Task: estimate the rev-vdW-DF2 result for Na$_{3}$Ag$_{3}$Sb$_{2}$ (R-3m, No. 166).
Answer: calculated band gap 0.26 eV

Q: What does r2SCAN give for Zr$_{2}$NiIn (P4/mmm, No. 123) (remark: without LO-TO splitting)?
A: The highest zone-center phonon frequency is 171 cm⁻¹.

Task: estimate the TM result for ZrNb$_{2}$Pd$_{3}$Zn$_{6}$ (Imm2, No. 44) (remark: doubtful: it includes the strain energy of another functional's geometry).
Answer: formation energy -0.28 eV per atom

Q: What does r2SCAN give for AlB2-type HfB$_{2}$ (P6/mmm, No. 191)?
A: The lattice constant a is 3.135 Å, the lattice constant c is 3.482 Å, the density is 11.21 g/cm³, the mean distance to the nearest neighbour is 2.044 Å and the mean distance from B to its 3 nearest neighbours is 1.810 Å.
In the lab, it shows a = 3.141, c = 3.47 Å (ZrB2 type, hexagonal, X-ray diffraction) and a density of 11.2 g/cm³ (AlB2 type, X-ray density).

Task: estimate the SCAN+rVV10 result for CoB (Cmcm) (+2.25% shear strain between [010] and [100]).
Answer: density of states within about 0.2 eV of the Fermi level 0.312 states/eV per atom, mean Fermi velocity 3.353 10⁵ m/s, energy relative to the unstrained cell 1.830 meV/atom and shear stress 3.762 GPa

Task: estimate the r2SCAN+D3(BJ)-ATM result for Cs$_{2}$GeF$_{2}$Cl$_{4}$ (I4/mmm, No. 139).
Answer: mean electronic relative permittivity 2.499, long-wavelength refractive index (mean over directions) 1.581 and birefringence (extraordinary less ordinary index) -0.059

Q: What does vdW-DF-cx give for Sn$_{3}$S$_{2}$Se$_{2}$Te$_{2}$ (P3m1, No. 156)?
A: The calculated band gap is 0.00 eV.

Q: What does MS1 give for YInAl$_{2}$N$_{4}$ (I-4, No. 82)?
A: The volume is 13.3 Å³ per atom.

Task: estimate the r2SCAN result for LiMgPdSn (F-43m).
Answer: volume 16.8 Å³ per atom
Experimentally, it has a volume of 16.54 Å³/atom (diffraction).

Q: What does SG4 give for Fr$_{2}$RbH$_{3}$ (I4/mmm, No. 139) (ε$_{biax}$ = -3% in the (100) plane) (remark: without LO-TO splitting)?
A: The highest zone-center phonon frequency is 676 cm⁻¹.

Q: What does AM05 give for Mg$_{4}$S$_{2}$SeTe (P4mm, No. 99)?
A: The formation energy is -1.18 eV per atom.

Q: What does HSE12 give for InAl$_{2}$As$_{3}$ (Imm2, No. 44) (ε$_{biax}$ = -2.4% in the (001) plane)?
A: The calculated smallest direct gap is 2.266 eV.

Task: estimate the HSE06 result for Mg$_{4}$AuSn (I422, No. 97).
Answer: formation energy -0.22 eV per atom

Q: What does HSEsol give for Y$_{2}$ScZn (P4mm, No. 99)?
A: The density of states within about 0.2 eV of the Fermi level is 0.760 states/eV per atom and the mean Fermi velocity is 2.531 10⁵ m/s.

Task: estimate the r2SCAN+rVV10 result for LaLuCu$_{2}$O$_{4}$ (P-3m1, No. 164) (remark: doubtful: it includes the strain energy of another functional's geometry).
Answer: formation energy -2.53 eV per atom

Task: estimate the LDA result for Mo$_{3}$As$_{2}$P (R32, No. 155).
Answer: calculated band gap 0.00 eV